When CaSeO4 [I41/a] is calculated with r2SCAN, the volume per atom is 12.4 A^3/atom. When BiLa3O6 [P21/m, No. 11] is calculated with r2SCAN, the net magnetization is 0.00 μB per atom. When Cu in an interstitial position in beta-Mg2Si is calculated with r2SCAN, against HSE06's band edges, the depth of the donor charge transition level from the CBM is 0.18 eV and the deepest defect level measured from the nearest band edge is 0.18 eV. When GaTa3C2 [P63/mmc, No. 194] is calculated with r2SCANh, the E_f is -0.68 eV atom⁻¹. We ran r2SCAN on NiBaAs2 [Cmcm, No. 63] and found that its E_f is -0.81 eV atom⁻¹. When Mg31Ru32GeP32 [Cm] is calculated with PBEsol, the volume per atom is 14.5 A^3/atom. We ran r2SCAN+rVV10 on the (211) surface of L12 Pt3Cu [Pm-3m] and found that its work function φ is 5.36 eV. We ran r2SCAN on a dilute Tl solute in Sr5Pb3 [I4/mcm] and found that its heat of solution of thallium on the lead sublattice is 0.12 eV, its Pb-site substitutional solution enthalpy of Tl at solute saturation is 0.57 eV and its relaxation volume of Tl on the Pb site is -2.1 Å³. When Cu3GeS4 [I-42m, No. 121] is calculated with r2SCAN+rVV10, the D_calc is 4.58 g/cm³, the formation energy with respect to competing phases is -17 meV per atom, the cohesion energy is 4.03 eV atom⁻¹ and the N(E_F) is 0.57 per eV per atom. When BiNdO4 [C2/c, No. 15] is calculated with HSE06 (remark: 4f levels left out), the calculated band gap E_g is 2.30 eV. Experimentally, BiSbO4 (C2/c) has a volume of 12.86 Å³/atom (293 K, diffraction). When BiSbO4 [Pnna, No. 52] is calculated with r2SCAN, the volume per atom is 13.5 A^3/atom. We ran PBEsol on AgNiTi4 [P4/mmm, No. 123] and found that its E_f is -0.19 eV atom⁻¹. We ran r2SCAN+rVV10 on Ti2SiC [P63/mmc] and found that its D_calc is 4.41 g/cm³, its formation energy with respect to competing phases is 34 meV per atom, its cohesion energy is 6.48 eV atom⁻¹ and its N(E_F) is 0.38 per eV per atom. We ran r2SCAN+rVV10 on a (111) slab of P4O3S6 [P21/m, No. 11] and found that its surface energy per unit area is 0.14 J m⁻². When Mg in an interstitial position in Hf2B3 [Cmcm, No. 63] is calculated with r2SCAN (remark: with one B atom pushed out of its site), the insertion voltage for a single Mg atom is -3.16 V and the relaxation volume of one Mg interstitial is 25.2 Å³. When Li2KAs [Pmmn, No. 59] is calculated with r2SCAN+rVV10, the B_0 is 23 GPa.